Calculated properties

| formula | symmetry | case | theory | remark | result | experiment |
|---|---|---|---|---|---|---|
| NaCl | - | - | DFT-PBEsol | - | a-axis length 5.594 Å; D_calc 2.218 g/cc; average nearest-neighbor distance ⟨d_NN⟩ 2.797 Å; mean interatomic distance between chlorine and its 6 nearest neighbouring atoms 2.797 Å | a = 5.64 Å (cubic), density = 2.17 g/cm³ (halite, 298 K) |
| In2AlAsSb2 | #119 | - | DFT (r2SCAN) | - | a-axis length 4.439 Å; lattice constant c 18.87 Å; D_calc 5.138 g/cc; average nearest-neighbor distance ⟨d_NN⟩ 2.677 Å | - |
| ZnSe | - | - | DFT-PBEsol | - | a-axis length 5.638 Å; D_calc 5.350 g/cc; average nearest-neighbor distance ⟨d_NN⟩ 2.441 Å; minimum distance from Se to its nearest neighbors 2.441 Å; longest Se bond length in the first coordination shell 2.441 Å | a = 5.667 Å (zinc blende, 300 K), density = 5.27 g/cm³ (Irtran 4) |
| alpha-AlF3 | - | P = 5 GPa | DFT-PBEsol | - | a-axis length 4.679 Å; lattice constant c 12.56 Å; D_calc 3.513 g/cc; average nearest-neighbor distance ⟨d_NN⟩ 1.806 Å; minimum distance from Al to its nearest neighbors 1.806 Å; longest Al bond length in the first coordination shell 1.806 Å | AlF3 (R-3c) at ambient pressure: a = 4.925, c = 12.448 Å (diffraction); AlF3 (trigonal, R-3c) at ambient pressure: density = 3.1 g/cm³ |
| Pt2Al3 | #164 | biaxial ε_∥ = -1.5%, (0001) plane | DFT-PBEsol | - | a-axis length 4.144 Å; lattice constant c 5.242 Å; D_calc 10.03 g/cc; average nearest-neighbor distance ⟨d_NN⟩ 2.515 Å; minimum distance from Al to its nearest neighbors 2.507 Å; longest Al bond length in the first coordination shell 3.031 Å | unstrained Pt2Al3 (Ni2Al3 type, P-3m1): a = 4.207, c = 5.173 Å (powder XRD with LaB6 standard); unstrained Pt2Al3 (phase not stated): density = 9.862 g/cm³ (phase stable below 1794 K, X-ray) |
| rhombohedral NaN3 | - | - | DFT (r2SCAN) | - | a-axis length 3.588 Å; lattice constant c 15.27 Å; D_calc 1.903 g/cc; average nearest-neighbor distance ⟨d_NN⟩ 1.505 Å | a = 3.646, c = 15.223 Å (β, single crystal, X-ray diffraction), density = 1.846 g/cm³ (hexagonal, 293 K) |
| antifluorite Na2S | Fm-3m | - | DFT-PBEsol | - | a-axis length 6.492 Å; D_calc 1.894 g/cc; average nearest-neighbor distance ⟨d_NN⟩ 2.811 Å; minimum distance from S to its nearest neighbors 2.811 Å; longest S bond length in the first coordination shell 2.811 Å | a = 6.539 Å (antifluorite), density = 1.86 g/cm³ (fluorite, pycnometric) |
| hcp Li | - | +3% uniaxial strain parallel to [0001] | DFT-PBEsol | doubtful: the k-mesh, or the interpolation on it, may be too coarse | a-axis length 3.028 Å; lattice constant c 5.230 Å; average nearest-neighbor distance ⟨d_NN⟩ 3.028 Å; minimum distance from Li to its nearest neighbors 3.028 Å; longest Li bond length in the first coordination shell 3.145 Å; mean transverse strain ε_trans -0.155 % | unstrained Li (hcp, P63/mmc): a = 3.103 Å (78 K, X-ray diffraction) |
| zinc-blende BeS | F-43m | - | DFT-PBEsol | - | a-axis length 4.841 Å; D_calc 2.405 g/cc; average nearest-neighbor distance ⟨d_NN⟩ 2.096 Å; mean interatomic distance between sulfur and its 4 nearest neighbouring atoms 2.096 Å | a = 4.85 Å (zincblende, 298 K), density = 2.36 g/cm³ (ZnS type) |
| CoCuAl3 | P3m1 | - | DFT-PBEsol | - | a-axis length 4.038 Å; lattice constant c 4.893 Å; D_calc 4.889 g/cc; average nearest-neighbor distance ⟨d_NN⟩ 2.409 Å | - |
| Ag2CuAl | I-4m2 | - | DFT-PBEsol | - | a-axis length 3.825 Å; lattice constant c 8.098 Å; D_calc 8.584 g/cc; average nearest-neighbor distance ⟨d_NN⟩ 2.705 Å | - |
| InCu2Sb | #187 | - | DFT-PBEsol | - | a-axis length 4.111 Å; lattice constant c 4.997 Å; D_calc 8.256 g/cc; average nearest-neighbor distance ⟨d_NN⟩ 2.580 Å | - |
| antifluorite Mg2Sn | Fm-3m | at 3 GPa | DFT-PBEsol | - | a-axis length 6.611 Å; D_calc 3.846 g/cc; average nearest-neighbor distance ⟨d_NN⟩ 2.863 Å; minimum distance from Sn to its nearest neighbors 2.863 Å; longest Sn bond length in the first coordination shell 2.863 Å; relative volume change -5.882 % | Mg2Sn (antifluorite, Fm-3m) at ambient pressure: density = 3.59 g/cm³; Mg2Sn (fluorite type (C1), Fm-3m) at ambient pressure: a = 6.777 Å |
| GeSiC2 | R3m | +1.6% biaxial strain in the (0001) plane | DFT-PBEsol | - | a-axis length 3.199 Å; lattice constant c 16.11 Å; D_calc 4.354 g/cc; average nearest-neighbor distance ⟨d_NN⟩ 1.778 Å; minimum distance from Ge to its nearest neighbors 1.990 Å; longest Ge bond length in the first coordination shell 1.990 Å | - |
| hexagonal ZnS | - | P = 16 GPa | DFT-PBEsol | - | a-axis length 3.589 Å; lattice constant c 5.943 Å; D_calc 4.880 g/cc; average nearest-neighbor distance ⟨d_NN⟩ 2.206 Å; minimum distance from S to its nearest neighbors 2.206 Å; longest S bond length in the first coordination shell 2.209 Å | ZnS (wurtzite 2H, P63mc) at ambient pressure: density = 4.09 g/cm³ (X-ray density); ZnS (wurtzite, P63mc) at ambient pressure: a = 3.814, c = 6.258 Å (metastable phase, stable above 1020 C) |
| B3N2P | #119 | - | DFT-PBEsol | - | a-axis length 2.773 Å; lattice constant c 11.86 Å; D_calc 3.329 g/cc; average nearest-neighbor distance ⟨d_NN⟩ 1.670 Å; minimum distance from N to its nearest neighbors 1.630 Å; longest N bond length in the first coordination shell 1.632 Å | - |
| CdTe | - | P = 4 GPa | DFT-PBEsol | - | a-axis length 6.303 Å; D_calc 6.367 g/cc; average nearest-neighbor distance ⟨d_NN⟩ 2.729 Å; minimum distance from Cd to its nearest neighbors 2.729 Å; longest Cd bond length in the first coordination shell 2.729 Å; relative volume change -7.547 % | CdTe (zincblende, F-43m) at ambient pressure: a = 6.482 Å (298 K), density = 5.87 g/cm³ |
| AlN | - | P = 20 GPa | DFT-PBEsol | - | a-axis length 3.035 Å; lattice constant c 4.820 Å; D_calc 3.540 g/cc; average nearest-neighbor distance ⟨d_NN⟩ 1.839 Å; minimum distance from Al to its nearest neighbors 1.839 Å; longest Al bond length in the first coordination shell 1.852 Å | AlN (wurtzite, P63mc) at ambient pressure: a = 3.112, c = 4.982 Å, density = 3.26 g/cm³ (300 K) |
| TiSiC2 | #160 | biaxial ε_∥ = -1%, (0001) plane | DFT-PBEsol | - | a-axis length 3.142 Å; lattice constant c 16.09 Å; D_calc 3.621 g/cc; average nearest-neighbor distance ⟨d_NN⟩ 1.924 Å; minimum distance from C to its nearest neighbors 1.903 Å; longest C bond length in the first coordination shell 2.073 Å | - |
| Ti | Fm-3m | - | DFT-PBEsol | - | a-axis length 4.048 Å; D_calc 4.793 g/cc; average nearest-neighbor distance ⟨d_NN⟩ 2.862 Å | Ti (fcc, Fm-3m): a = 4.02 Å (film, nanostructure, nanocrystalline, initial growth stage, ion-beam sputtered); Ti (α (hcp), P63/mmc): density = 4.54 g/cm³ (293 K) |
| AlBNP | #156 | biaxial ε_∥ = +1.6%, (0001) plane | DFT-PBEsol | - | a-axis length 3.205 Å; lattice constant c 5.279 Å; D_calc 2.926 g/cc; average nearest-neighbor distance ⟨d_NN⟩ 1.778 Å; minimum distance from B to its nearest neighbors 1.595 Å; longest B bond length in the first coordination shell 1.595 Å | - |
| NiCu3 | #187 | - | DFT-PBEsol | - | a-axis length 2.490 Å; lattice constant c 8.222 Å; D_calc 9.379 g/cc; average nearest-neighbor distance ⟨d_NN⟩ 2.489 Å | - |
| Zn2SeTe | #115 | P = 2 GPa | DFT-PBEsol | - | a-axis length 4.104 Å; lattice constant c 5.773 Å; D_calc 5.761 g/cc; average nearest-neighbor distance ⟨d_NN⟩ 2.479 Å; minimum distance from Zn to its nearest neighbors 2.448 Å; longest Zn bond length in the first coordination shell 2.573 Å | - |
| epsilon-Ti2N | #136 | - | DFT (r2SCAN) | - | a-axis length 4.943 Å; lattice constant c 3.028 Å; D_calc 4.926 g/cc; average nearest-neighbor distance ⟨d_NN⟩ 2.075 Å | a = 4.945, c = 3.034 Å (rutile), density = 4.913 g/cm³ (X-ray density) |
| half-Heusler YPtSb | - | - | DFT-PBEsol | - | a-axis length 6.528 Å; D_calc 9.687 g/cc; average nearest-neighbor distance ⟨d_NN⟩ 2.827 Å; mean interatomic distance between yttrium and its 4 nearest neighbouring atoms 2.827 Å | a = 6.532 Å (powder) |
| wurtzite GeC | P63mc | +2% biaxial strain in the (0001) plane | DFT-PBEsol | - | a-axis length 3.293 Å; lattice constant c 5.288 Å; D_calc 5.661 g/cc; average nearest-neighbor distance ⟨d_NN⟩ 1.995 Å; minimum distance from C to its nearest neighbors 1.995 Å; longest C bond length in the first coordination shell 2.009 Å | - |
| AlB2-type ZrB2 | #191 | P = 5 GPa | DFT-PBEsol | - | a-axis length 3.135 Å; lattice constant c 3.483 Å; D_calc 6.320 g/cc; average nearest-neighbor distance ⟨d_NN⟩ 2.044 Å; minimum distance from B to its nearest neighbors 1.810 Å; longest B bond length in the first coordination shell 1.810 Å | ZrB2 (P6/mmm) at ambient pressure: a = 3.169, c = 3.53 Å; ZrB2 (hexagonal, P6/mmm) at ambient pressure: density = 6.09 g/cm³ (from X-rays) |
| alpha-quartz SiO2 | #152 | - | DFT-PBEsol | - | a-axis length 4.958 Å; lattice constant c 5.452 Å; D_calc 2.579 g/cc; average nearest-neighbor distance ⟨d_NN⟩ 1.621 Å; minimum distance from Si to its nearest neighbors 1.621 Å; longest Si bond length in the first coordination shell 1.625 Å | a = 4.914, c = 5.405 Å (α-quartz), density = 2.65 g/cm³ (β-quartz (low-temperature form, trigonal), 293 K) |
| BaMg2Bi2 | #164 | - | DFT-PBEsol | - | a-axis length 4.853 Å; lattice constant c 8.165 Å; D_calc 6.023 g/cc; average nearest-neighbor distance ⟨d_NN⟩ 3.069 Å | a = 4.86, c = 8.22 Å (diffraction), density = 5.95 g/cm³ (Al2CaSi2 type, X-ray density) |
| MgZnTe2 | #115 | biaxial ε_∥ = -0.5%, (001) plane | DFT-PBEsol | - | a-axis length 4.380 Å; lattice constant c 6.357 Å; D_calc 4.695 g/cc; average nearest-neighbor distance ⟨d_NN⟩ 2.676 Å; minimum distance from Te to its nearest neighbors 2.646 Å; longest Te bond length in the first coordination shell 2.769 Å | - |
| alpha-NiS | P63/mmc | - | DFT-PBEsol | - | a-axis length 3.406 Å; lattice constant c 5.072 Å; D_calc 5.916 g/cc; average nearest-neighbor distance ⟨d_NN⟩ 2.340 Å | a = 3.44 Å (high-temperature form, NiAs type), density = 5.5 g/cm³ (NiAs type) |
| L12 Ni3Ge | - | - | DFT-PBEsol | - | a-axis length 3.525 Å; D_calc 9.429 g/cc; average nearest-neighbor distance ⟨d_NN⟩ 2.493 Å; minimum distance from Ge to its nearest neighbors 2.493 Å; longest Ge bond length in the first coordination shell 2.493 Å | a = 3.57 Å (ordered Cu3Au type) |